* TaWN2 (P-6m2, No. 187): revTPSS calculated band gap 0.00 eV
* ScInN2 (R-3m, No. 166): SCAN calculated band gap 2.27 eV
* In3GaN4 (Pm), +1.5% shear strain between [001] and [010]: PBEsol calculated band gap 0.00 eV
* aluminum antimonide (F-43m, No. 216), biaxially strained by -0.8% in the (001) plane: GW (G₀W₀@PBE) calculated band gap 1.67 eV; vs measured: unstrained AlSb (F-43m): band gap 1.58 eV (indirect)
* TiW3 (Ama2, No. 40): PBEsol calculated band gap 0.00 eV
* ScPb2NbO6 (Pmm2), +0.8% uniaxial strain along [010]: HSE03 (remark: doubtful: the step to a band edge, which was taken from another method's bands, may not hold here) calculated band gap 3.27 eV; vs measured: unstrained ScPb2NbO6 (alloy, Pm-3m): band gap 3.2 eV (optical absorption edge)
* MgZnO2 (P3m1): PBEsol calculated band gap 1.24 eV; vs measured: Mg0.5Zn0.5O (alloy): band gap 4.5 eV (film, metastable solid solution)
* RuNbO4 (Cmmm, No. 65), [100] axis strained uniaxially by +3.6%: r2SCAN calculated band gap 0.00 eV
* Ga5P2As2Sb (R3m, No. 160), (10-10) in-plane biaxial strain of -2.4%, no out-of-plane cell relaxation: PBE calculated band gap 0.00 eV
* nickel germanide (Pnma, No. 62), in the PtGe lattice: PBE calculated band gap 0.00 eV
* β-bismuth oxide: HSE06@PBE calculated band gap 2.47 eV; vs measured: band gap 2.58 eV (β, tetragonal)
* titanium orthosilicate (C2, No. 5): HSEsol calculated band gap 5.38 eV